r2SCAN predicts that trigonal Ge2Si (P3m1) has a volume of 21.8 Å³ per atom.

PBE predicts that monoclinic vanadium molybdenum nitride VMo3N2 (C2/m) has a volume of 11.9 Å³ per atom.

PET-OMAD-S (machine-learned potential) gives orthorhombic Sn2Si3CGe4 (Imm2) (+1% equibiaxial strain in (001)) a volume of 21.4 Å³ per atom.

Stillinger-Weber (force field) predicts that monoclinic ZnCd2SSe2 (Cm) (-2% equibiaxial strain in (100)) has a volume of 24.3 Å³ per atom.

PBE+U predicts that CsNaCrF6 (Imma) has a volume of 17.3 Å³ per atom.

r2SCAN gives SnSe (F-43m) a volume of 38.0 Å³ per atom. In the lab, SnSe (Fm-3m) shows a volume of 27.27 Å³/atom (diffraction).

PBEsol predicts that Cu6ZnGe (P-6m2) (-1.6% biaxial strain in the (0001) plane) has a volume of 11.8 Å³ per atom.

PBEsol predicts that L11 CuNi (R-3m) has a volume of 10.8 Å³ per atom.

SevenNet-l3i5 (machine-learned potential) predicts that KLaTa2O6 (P4/mmm) has a volume of 13.4 Å³ per atom.

PBE gives rhombohedral magnesium tin nitride MgSnN2 (R3m) a volume of 14.5 Å³ per atom.

PBE gives cubic potassium lanthanum hafnium oxide KLaHf2O6 (Fm-3m) (external pressure of 9 GPa) a volume of 13.4 Å³ per atom.

LDA gives tetragonal tin zinc oxide SnZnO2 (P4mm) a volume of 15.8 Å³ per atom.